Ce2Ir5B2 (R-3m): theory against experiment

Volume
- calculated, DFT (r2SCAN): 15.21 Å³/atom
- calculated, DFT (PBE): 15.39 Å³/atom
- lab: 15.16 Å³/atom (diffraction)